## CoGe2 [No. 64], at 2 GPa
PBEsol results
mean density of states in a window of roughly ±0.4 eV centred on EF: 0.400 states/eV per atom

## SrMn2As2 [No. 164], spins ferromagnetic
LDA results
mean density of states in a window of roughly ±0.4 eV centred on EF: 0.825 states/eV per atom
spin polarization ratio near the Fermi energy: -1.19 %
largest on-site spin moment: 2.099 Bohr magnetons
observed: SrMn2As2 (trigonal CaAl2Si2-type, P-3m1): ordered moment 3.6 μB (for Mn, neutron diffraction)

## Ta2SbAsO10 [No. 6], at 10 GPa
PBEsol results
mean density of states in a window of roughly ±0.4 eV centred on EF: 0.057 states/eV per atom

## Ba2Ni5Ge4 [C2/m], +0.8% biaxial strain in the (010) plane
PBEsol results
mean density of states in a window of roughly ±0.4 eV centred on EF: 0.594 states/eV per atom
strain energy per atom: 1.133 meV atom⁻¹
mean in-plane stress σ∥ (positive = tensile): 1.187 GPa

## Ba3Cr2O8 [No. 166]
PBE results
remark: doubtful
mean density of states in a window of roughly ±0.4 eV centred on EF: 0.402 states/eV per atom
spin polarization ratio near the Fermi energy: 99.49 %

## Hf2WTiO8 [Pm], -2.4% biaxial strain in the (001) plane
revPBE results
mean density of states in a window of roughly ±0.4 eV centred on EF: 0.321 states/eV per atom
spin polarization ratio near the Fermi energy: 27.55 %
largest on-site spin moment: 0.344 Bohr magnetons

## PdNiGeSi [No. 6], at 6 GPa
r2SCAN results
mean density of states in a window of roughly ±0.4 eV centred on EF: 0.258 states/eV per atom

## SnGe3 [No. 115], Pmm2 order
WC results
mean density of states in a window of roughly ±0.4 eV centred on EF: 0.094 states/eV per atom